{"formula": "GeO8Si3", "sg": "Cmmm", "xc": "PBE", "length of lattice vector a [Å]": 6.053, "lattice parameter b [Å]": 6.106, "unit-cell edge length c [Å]": 5.496}
{"formula": "Rh3Ti", "sg": "Pm-3m", "lab value": "a = 3.821 Å (AuCu3 type)", "xc": "r2SCAN", "length of lattice vector a [Å]": 3.825}
{"formula": "C15 HfW2", "sg": "Fd-3m", "case": "Zr_Hf center, 1 out of 8", "xc": "PBEsol", "length of lattice vector a [Å]": 7.546, "average distance from the dopant site to its 16 nearest neighbors [Å]": 3.167, "relative variation of the volume per atom [%]": 0.186}
{"formula": "CdSTe2Zn2", "sg": "Cm", "xc": "r2SCAN", "length of lattice vector a [Å]": 14.12, "lattice parameter b [Å]": 4.232, "unit-cell edge length c [Å]": 6.001}
{"formula": "Bi2Se", "sg": "P-3m1", "case": "Fe_Bi center (site 3 of 4), Fe doping level: 4.17%", "xc": "rev-vdW-DF2", "length of lattice vector a [Å]": 4.233, "unit-cell edge length c [Å]": 23.50, "average distance from the dopant site to its 6 nearest neighbors [Å]": 2.854, "relative variation of the volume per atom [%]": -2.322}
{"formula": "trigonal Te", "sg": "P3121", "case": "I_Te center, +1.2% biaxial strain in the (0001) plane, 1/27 doping", "xc": "PBE+D3(BJ)", "length of lattice vector a [Å]": 4.367, "unit-cell edge length c [Å]": 6.014, "average distance from the dopant site to its 2 nearest neighbors [Å]": 3.101, "relative variation of the volume per atom [%]": 1.153}
{"formula": "Al5GaN6", "sg": "Cm", "case": "Sn_Al center (site 2 of 5), 1 out of 10", "xc": "PBE", "length of lattice vector a [Å]": 16.57, "lattice parameter b [Å]": 3.175, "unit-cell edge length c [Å]": 5.167, "average distance from the dopant site to its 4 nearest neighbors [Å]": 2.160, "relative variation of the volume per atom [%]": 4.673}
{"formula": "cubic BaO3Zr", "lab value": "a = 4.193 Å (cubic perovskite)", "xc": "PBE", "length of lattice vector a [Å]": 4.224}
{"formula": "GeSi4C", "sg": "Cm", "xc": "PBE", "length of lattice vector a [Å]": 12.12, "lattice parameter b [Å]": 3.597, "unit-cell edge length c [Å]": 5.174, "density [g cm⁻³]": 3.199, "average distance from each atom to its closest neighbor [Å]": 2.097, "conventional unit-cell parameter β [deg]": 115.0}
{"formula": "Hf2Si2PCl", "sg": "P4mm", "xc": "PBEsol", "length of lattice vector a [Å]": 3.534, "unit-cell edge length c [Å]": 7.953, "density [g cm⁻³]": 8.017, "average distance from each atom to its closest neighbor [Å]": 2.606, "Cl–neighbour distance averaged over the 13 closest atoms [Å]": 3.074}
{"formula": "LiO6SbSn2", "sg": "R3", "xc": "PBE", "length of lattice vector a [Å]": 5.630, "unit-cell edge length c [Å]": 14.17}
{"formula": "SnPtS2Se2", "sg": "C2/m", "xc": "PBE+D3(BJ)", "length of lattice vector a [Å]": 12.23, "lattice parameter b [Å]": 3.733, "unit-cell edge length c [Å]": 6.417, "density [g cm⁻³]": 6.983, "average distance from each atom to its closest neighbor [Å]": 2.470, "conventional unit-cell parameter β [deg]": 119.6}
{"formula": "zinc blende AlP", "case": "In_Al center, 1 out of 16", "xc": "PBEsol", "length of lattice vector a [Å]": 5.495, "average distance from the dopant site to its 4 nearest neighbors [Å]": 2.516, "relative variation of the volume per atom [%]": 1.295}
{"formula": "NbS4Ti", "sg": "Cmmm", "case": "P_S center (next to 2 Nb and 1 Ti), 1 out of 16", "xc": "PBEsol", "length of lattice vector a [Å]": 8.317, "lattice parameter b [Å]": 8.452, "unit-cell edge length c [Å]": 3.316, "average distance from the dopant site to its 3 nearest neighbors [Å]": 2.430, "relative variation of the volume per atom [%]": 0.271}
{"formula": "Pd2PtSi4Ti", "sg": "Pm", "xc": "LDA", "length of lattice vector a [Å]": 5.294, "lattice parameter b [Å]": 3.608, "unit-cell edge length c [Å]": 6.389}
{"formula": "IrNi3Si4", "sg": "Pm", "case": "Al_Si center (site 2 of 4), Al doping level: 12.5%", "xc": "PBEsol", "length of lattice vector a [Å]": 5.302, "lattice parameter b [Å]": 3.247, "unit-cell edge length c [Å]": 5.829, "average distance from the dopant site to its 8 nearest neighbors [Å]": 2.517, "relative variation of the volume per atom [%]": 0.510}
{"formula": "HfIrO8Ru2", "sg": "P2/m", "xc": "PBE", "length of lattice vector a [Å]": 4.623, "lattice parameter b [Å]": 3.174, "unit-cell edge length c [Å]": 9.228, "conventional unit-cell parameter β [deg]": 90.05}
{"formula": "KLaO6Ti2", "sg": "Amm2", "xc": "PBE", "length of lattice vector a [Å]": 7.860, "lattice parameter b [Å]": 5.586, "unit-cell edge length c [Å]": 5.606}
{"formula": "CdO2Zn", "sg": "P3m1", "case": "(0001) biaxial strain ε_∥ = -2.4%, ordered-cell indexing", "xc": "PBEsol", "length of lattice vector a [Å]": 3.292, "unit-cell edge length c [Å]": 5.759}
{"formula": "AlGa2N2P", "sg": "P3m1", "case": "C_N center (site 4 of 4), 1 out of 12", "xc": "PBE", "length of lattice vector a [Å]": 3.381, "unit-cell edge length c [Å]": 16.97, "average distance from the dopant site to its 4 nearest neighbors [Å]": 1.997, "relative variation of the volume per atom [%]": -0.626}
{"formula": "LaNaO12Sr2Ti4", "sg": "P-42m", "xc": "PBE", "length of lattice vector a [Å]": 5.520, "unit-cell edge length c [Å]": 7.890, "density [g cm⁻³]": 4.978, "average distance from each atom to its closest neighbor [Å]": 2.092, "Sr–neighbour distance averaged over the 12 closest atoms [Å]": 2.787}
{"formula": "Mg2O8Sn3", "sg": "P63mc", "case": "Zn_Mg center (4-fold site), 1 out of 4", "xc": "r2SCAN", "length of lattice vector a [Å]": 6.248, "unit-cell edge length c [Å]": 9.322, "average distance from the dopant site to its 4 nearest neighbors [Å]": 2.030, "relative variation of the volume per atom [%]": -0.030}
{"formula": "Bi2K", "sg": "Fd-3m", "lab value": "a = 9.501 Å (synchrotron powder XRD)", "xc": "PBE", "length of lattice vector a [Å]": 9.614}
{"formula": "C3N3Nb3Ta2W", "sg": "P31m", "xc": "PBEsol", "length of lattice vector a [Å]": 5.175, "unit-cell edge length c [Å]": 5.459}
{"formula": "In2Ga2PAs3", "sg": "Pmm2", "xc": "PBE", "length of lattice vector a [Å]": 4.160, "lattice parameter b [Å]": 4.175, "unit-cell edge length c [Å]": 11.89, "density [g cm⁻³]": 5.025, "average distance from each atom to its closest neighbor [Å]": 2.520, "As–neighbour distance averaged over the 4 closest atoms [Å]": 2.577}
{"formula": "MnO", "sg": "R-3m", "case": "+4.5% biaxial strain in the (0001) plane", "lab value": "unstrained MnO (NaCl type, rhombohedrally distorted, R-3m): a = 4.45 Å", "xc": "PBE", "length of lattice vector a [Å]": 3.327, "unit-cell edge length c [Å]": 7.107}
{"formula": "rammelsbergite (As2Ni)", "case": "Pd_Ni center, 1 out of 8", "xc": "r2SCAN", "remark": "doubtful: the k-mesh, or the interpolation on it, may be too coarse", "length of lattice vector a [Å]": 4.744, "unit-cell edge length c [Å]": 3.607}
{"formula": "Te2Se7", "sg": "P1", "xc": "PBEsol", "length of lattice vector a [Å]": 6.668, "lattice parameter b [Å]": 6.701, "unit-cell edge length c [Å]": 6.749}
{"formula": "GeTe", "case": "sheet", "xc": "PBE", "length of lattice vector a [Å]": 4.234, "lattice parameter b [Å]": 4.364, "out-of-plane distance between the outermost atoms [Å]": 3.038}
{"formula": "AlGaInN3", "sg": "P3m1", "xc": "PBE", "length of lattice vector a [Å]": 3.299, "unit-cell edge length c [Å]": 16.24}
{"formula": "spinel MgO4Rh2", "sg": "Fd-3m", "case": "Cu_Mg center, 1 out of 8", "xc": "PBE", "length of lattice vector a [Å]": 8.623, "average distance from the dopant site to its 4 nearest neighbors [Å]": 2.066, "relative variation of the volume per atom [%]": -0.052}
{"formula": "Al3FeLu2", "sg": "R-3m", "xc": "PBE", "length of lattice vector a [Å]": 5.442, "unit-cell edge length c [Å]": 12.88}